HSE06 + spin-orbit coupling predicts that CrB-type TaB has a undoped conductivity over relaxation time (c, 300 K) of 450 ×10¹⁸ per Ω m s, a undoped conductivity over relaxation time (c, 600 K) of 450 ×10¹⁸ per Ω m s and a undoped conductivity over relaxation time (c, 900 K) of 450 ×10¹⁸ per Ω m s. r2SCAN meta-GGA gives RbP4N7 (Pnma) a strongest infrared line of 1184 cm-1, a strongest infrared line's intensity of 3949 km/mol, a total infrared intensity of 17651 km/mol and a highest polar longitudinal frequency of 1366 cm-1. r2SCAN + spin-orbit coupling predicts that holes in CuInTeS (I212121) (remark: The undoped crystal's own electrons and holes change the coefficient by 10 μV/K or more up to 10¹⁸ per cm³ at 300 K, up to 10¹⁹ at 600 K and up to 10²⁰ at 900 K, and the second set's often at heavier doping and lower temperature too. Those values, of which some even have their sign reversed, hang on the gap, and on giving electrons and holes the same relaxation time. r2SCAN usually makes a gap too narrow. HSE06 gives these bands a gap of 0.71 eV) has a highest power factor over relaxation time (with a coefficient of at least 100 microvolt per K, 300 K) of 7.1 ×10¹⁰ W/(m K² s). r2SCAN + spin-orbit coupling gives ZnO (P63mc) (remark: The undoped crystal's own electrons and holes change the coefficient by 10 μV/K or more up to 10¹⁸ per cm³ at 900 K, and the second set's often at heavier doping and lower temperature too. Those values hang on the gap, and on giving electrons and holes the same relaxation time. r2SCAN usually makes a gap too narrow. HSE06 gives these bands a gap of 2.42 eV) a undoped Seebeck coefficient (a, 600 K) of -781 μV/K, a undoped Seebeck coefficient (a, 900 K) of -504 μV/K, a undoped Seebeck coefficient (c, 600 K) of -880 μV/K and a undoped Seebeck coefficient (c, 900 K) of -609 μV/K. HSE06 + spin-orbit coupling gives electrons in Ba2BiInS5 (Cmc21) a Seebeck coefficient at 900 K (doping 1e+18 per cm³) of -670 μV/K, a Seebeck coefficient at 900 K (doping 1e+19 per cm³) of -471 μV/K, a Seebeck coefficient at 900 K (doping 1e+20 per cm³) of -273 μV/K and a Seebeck coefficient at 900 K (doping 1e+21 per cm³) of -79 μV/K. r2SCAN meta-GGA predicts that AgCd2GaSe2S2 (Cm) has a Frohlich coupling (hole) of 0.94 and a Frohlich coupling (electron) of 0.46. r2SCAN meta-GGA predicts that Ag2SeO4 (I-42m) has a highest phonon frequency of 858 cm-1, a highest longitudinal phonon frequency at gamma of 858 cm-1, a mean phonon frequency of 304 cm-1, a Debye temperature of the mean phonon frequency of 583 K, a widest phonon gap of 337 cm-1 and a zero point energy of 56.5 meV/atom. r2SCAN+U predicts that CaV4O10 (#25) has a calculated least direct gap of 0.36 eV. r2SCAN meta-GGA predicts that double perovskite Ba2ErSbO6 has a mean on site force constant (Ba) of 94 N/m, a mean on site force constant (Er) of 277 N/m, a mean on site force constant (Sb) of 586 N/m and a mean on site force constant (O) of 180 N/m. r2SCAN+rVV10 and r2SCAN gives Zn3Al2Te6 (#146) (remark: signs depend on the cell's orientation) a piezoelectric stress coefficient (e11) of 0.05 C/m², a piezoelectric stress coefficient (e14) of 0.02 C/m², a piezoelectric stress coefficient (e15) of -0.04 C/m², a piezoelectric stress coefficient (e22) of 0.00 C/m², a piezoelectric stress coefficient (e31) of -0.06 C/m² and a piezoelectric stress coefficient (e33) of -0.06 C/m². r2SCAN meta-GGA gives PbSO3 (#11) an isochoric specific heat at 298 K of 0.325 J/(g K). r2SCAN + spin-orbit coupling gives n-type carriers in SrAgP (#194) (remark: The undoped crystal's own electrons and holes change the coefficient by 10 μV/K or more up to 10¹⁸ per cm³ at 600 K and up to 10¹⁹ at 900 K, and the second set's often at heavier doping and lower temperature too. Those values, of which some even have their sign reversed, hang on the gap, and on giving electrons and holes the same relaxation time. r2SCAN usually makes a gap too narrow. HSE06 gives these bands a gap of 0.89 eV) a Seebeck coefficient at 300 K (doping 1e+18 per cm³) of -614 μV/K, a Seebeck coefficient at 300 K (doping 1e+19 per cm³) of -420 μV/K, a Seebeck coefficient at 300 K (doping 1e+20 per cm³) of -244 μV/K and a Seebeck coefficient at 300 K (doping 1e+21 per cm³) of -100 μV/K. HSE06 + spin-orbit coupling predicts that Cs2PdI2Br4 (#139) has a undoped conductivity over relaxation time (600 K) of 0.00050 ×10¹⁸ per Ω m s and a undoped conductivity over relaxation time (900 K) of 0.028 ×10¹⁸ per Ω m s. r2SCAN+rVV10 and r2SCAN predicts that BiGaTe (Pm) has an elastic constant (C46) of -3.2 GPa. r2SCAN+rVV10 predicts that AgAlTe2 (#31) has a mean phonon frequency (Ag) of 80 cm-1, a mean phonon frequency (Al) of 266 cm-1 and a mean phonon frequency (Te) of 106 cm-1. r2SCAN meta-GGA gives La2Pd2O5 (#84) a mean linear thermal expansion at 300 K of 8.7 ppm/K, a mean linear thermal expansion from 300 to 1000 K of 9.8 ppm/K, a fully quasi harmonic thermal expansion at 300 K of 9.1 ppm/K, a mean Gruneisen parameter at 300 K of 1.51, a thermal pressure at 300 K of 3.6 MPa/K and a zero point swelling of 0.62 % of volume. r2SCAN+rVV10 gives BaCu2Te2 (I4/mmm) (remark: has imaginary modes) a most imaginary phonon frequency of -30 cm-1, a highest phonon frequency of 154 cm-1 and a highest longitudinal phonon frequency at gamma of 150 cm-1. r2SCAN meta-GGA predicts that L12 LaPb3 (Pm-3m) has a resistivity rise at 300 K of 0.34 % per K, a resistivity at 77 K of 5.6 μΩ cm, a resistivity of 8nm wire along best of three axes at 300 K of 38 μΩ cm, a current weighted mean free path at 300 K of 4.9 nm, a Drude lifetime at 300 K of 4.6 fs and an electronic thermal conductivity by Wiedemann Franz at 300 K of 31 W/(m K). r2SCAN meta-GGA gives HfZrON2 (#107) a largest shear thickness coupling k2 of 0.0 %, a largest clamped film e31f of 0.01 C/m² and a largest harvesting figure of 0 GPa. r2SCAN+U and HSE06 predicts that Na2MnP5O15 (#11) has a highest polar longitudinal frequency of 1342 cm-1. r2SCAN + spin-orbit coupling gives mobile holes (h⁺) in Bi2GeS4 (#166) (remark: The undoped crystal's own electrons and holes change the coefficient by 10 μV/K or more up to 10¹⁸ per cm³ at 600 K and up to 10¹⁹ at 900 K, and the second set's often at heavier doping and lower temperature too. Those values hang on the gap, and on giving electrons and holes the same relaxation time. r2SCAN usually makes a gap too narrow. HSE06 gives these bands a gap of 0.73 eV) a Seebeck coefficient at 900 K (doping 1e+18 per cm³) of 37 μV/K, a Seebeck coefficient at 900 K (doping 1e+19 per cm³) of 267 μV/K, a Seebeck coefficient at 900 K (doping 1e+20 per cm³) of 355 μV/K and a Seebeck coefficient at 900 K (doping 1e+21 per cm³) of 173 μV/K. r2SCAN meta-GGA gives Th6Mg23 (#225) a vibrational free energy (50 K) of 31 meV/atom, a vibrational free energy (100 K) of 26 meV/atom, a vibrational free energy (200 K) of 7 meV/atom, a vibrational free energy (298 K) of -24 meV/atom, a vibrational free energy (600 K) of -161 meV/atom and a vibrational free energy (1000 K) of -401 meV/atom. HSE06 + spin-orbit coupling predicts that MgBe2P2 (#164) has a undoped conductivity over relaxation time (600 K) of 2.3e-05 ×10¹⁸ per Ω m s and a undoped conductivity over relaxation time (900 K) of 0.0028 ×10¹⁸ per Ω m s. r2SCAN+U predicts that Ni2V2O7 (#14) has a volume of 11.4 Å³ per atom. Experiment gives it a volume of 11.33 Å³/atom (diffraction). r2SCAN meta-GGA gives Al2CO (I-42d) a mean phonon frequency (Al) of 384 cm-1, a mean phonon frequency (C) of 700 cm-1 and a mean phonon frequency (O) of 434 cm-1. r2SCAN meta-GGA gives Ag2HgGeS4 (Pc) a strongest Raman line of 352 cm-1, a strongest Raman line percent of area of 26, a strongest Raman line efficiency of 4300 ×10⁻⁹ per cm per sr, a total Raman efficiency of 17000 ×10⁻⁹ per cm per sr and a mean electronic permittivity of 7.34. r2SCAN meta-GGA predicts that Ti3S4 (#176) has a superconducting temperature at other mu star (0.10) of 0.00 K and a superconducting temperature at other mu star (0.16) of 0.00 K. HSE06 + spin-orbit coupling predicts that n-type carriers in MgIn2Se4 (#166) has a highest power factor over relaxation time (300 K) of 1.5 ×10¹⁰ W/(m K² s), a highest power factor over relaxation time (600 K) of 4.1 ×10¹⁰ W/(m K² s) and a highest power factor over relaxation time (900 K) of 7.3 ×10¹⁰ W/(m K² s). r2SCAN meta-GGA predicts that Sr3Al4O9 (#2) has a rms displacement along one axis at 298 K (Sr) of 0.087 Å, a rms displacement along one axis at 298 K (Al) of 0.075 Å and a rms displacement along one axis at 298 K (O) of 0.096 Å. r2SCAN + spin-orbit coupling predicts that mobile holes (h⁺) in NbO2 (#13) (remark: The undoped crystal's own electrons and holes change the coefficient by 10 μV/K or more up to 10²¹ per cm³ at 300 K, up to 10²¹ at 600 K and up to 10²¹ at 900 K, and the second set's often at heavier doping and lower temperature too. Those values, of which some even have their sign reversed, hang on the overlap, and on giving electrons and holes the same relaxation time. r2SCAN can close a real gap) has a Seebeck coefficient at 300 K (doping 1e+18 per cm³) of 8 μV/K, a Seebeck coefficient at 300 K (doping 1e+19 per cm³) of 8 μV/K, a Seebeck coefficient at 300 K (doping 1e+20 per cm³) of 10 μV/K and a Seebeck coefficient at 300 K (doping 1e+21 per cm³) of 15 μV/K. r2SCAN meta-GGA gives YTaO4 (P21/c) a rms displacement along one axis at 0 K (Y) of 0.036 Å, a rms displacement along one axis at 0 K (Ta) of 0.027 Å and a rms displacement along one axis at 0 K (O) of 0.055 Å. r2SCAN + spin-orbit coupling gives n-type carriers in BaLaGaO4 (#19) a Seebeck coefficient at 900 K (doping 1e+18 per cm³) of -706 μV/K, a Seebeck coefficient at 900 K (doping 1e+19 per cm³) of -507 μV/K, a Seebeck coefficient at 900 K (doping 1e+20 per cm³) of -311 μV/K and a Seebeck coefficient at 900 K (doping 1e+21 per cm³) of -124 μV/K.